Benchmark for Zn3Sb4O6F6 (I-43m)

### Volume
| source | value | notes |
|---|---|---|
| HSE06 | 14.57 Å³/atom | calculated |
| r2SCAN | 14.33 Å³/atom | calculated |
| measured | 14.14 Å³/atom | 293 K, diffraction |